First-principles data

We ran HSEsol on HfTaNi4Si4 (space group Cmmm, orthorhombic) and found that its density of electronic states g(E) within roughly 0.4 eV on either side of the Fermi level is 0.344 states/eV per atom, its Voigt–Reuss–Hill shear modulus is 88.33 GPa, its Young's modulus (Voigt–Reuss–Hill average) is 233.0 GPa, its highest Γ-point phonon frequency of the simulation cell is 547.5 cm⁻¹, its excess enthalpy over a mechanical mixture of I4/mmm HfNi2Si2 and I4/mmm TaNi2Si2 is 9.337 meV atom⁻¹ and its VRH Poisson's ratio is 0.319.
We ran PET-MAD-S 1.6+D3(BJ) (machine-learned potential) on AlGaTe2 (space group Cm, monoclinic) and found that its Voigt–Reuss–Hill shear modulus is 12.92 GPa, its Young's modulus (Voigt–Reuss–Hill average) is 31.83 GPa, its highest Γ-point phonon frequency of the simulation cell is 387.9 cm⁻¹, its excess enthalpy over a mechanical mixture of C2/m GaTe and C2/m AlTe is -10.07 meV atom⁻¹ and its VRH Poisson's ratio is 0.231.
We ran r²SCAN+rVV10 on SnBi4S7 (space group P-3m1, trigonal) (+1.2% [11-20] uniaxial strain) and found that its calculated band gap E_g is 0.72 eV.
We ran DFT-PBEsol on In2Al2GaSb4As (space group Imm2, orthorhombic) and found that its θ_D from the mean sound velocity is 243.3 K.
We ran DFT-PBEsol on InGaS2 (space group I4/mcm) and found that its K_0 is 39 GPa.
We ran SevenNet-l3i5 (machine-learned potential) on Li2InBiCl6 (space group R-3, rhombohedral) and found that its frequency of the lowest Γ-point optical mode (negative values denote imaginary frequencies) is 37.45 cm⁻¹.
When ScCoIr2B2 (space group Cccm) is calculated with PET-OMat-S (machine-learned potential), the atomic volume is 12.2 Å3/atom.
When NiSnF6 (space group R-3) (-2% uniaxial strain along [0001]) is calculated with vdW-DF-C09 (remark: doubtful: it relaxed to a cell whose proportions differ from the given one's by over 8%), the atomic volume is 11.9 Å3/atom. When unstrained NiSnF6 (R-3) is measured, the volume is 13.18 Å³/atom (diffraction).